Formula & Space group & Case & Method & Atomic volume [Å³/atom] & experiment \\
\hline
Hf$_2$GeSiO$_8$ & I$\bar{4}$m2, No. 119 & - & MACE-MPA-0 (machine-learned potential) & 11.4 & - \\
InGa$_2$ScN$_4$ & P3m1, No. 156 & -1% uniaxial strain along [0001] & CHGNet 0.3.0 (machine-learned potential) & 13.4 & - \\
cotunnite-type SrH2 & Pnma & - & DFT (PBEsol) & 14.3 & volume 14.93 Å³/atom (293 K, diffraction) \\
Sc2CS & P3m1 & - & DFT (PBE) & 20.0 & - \\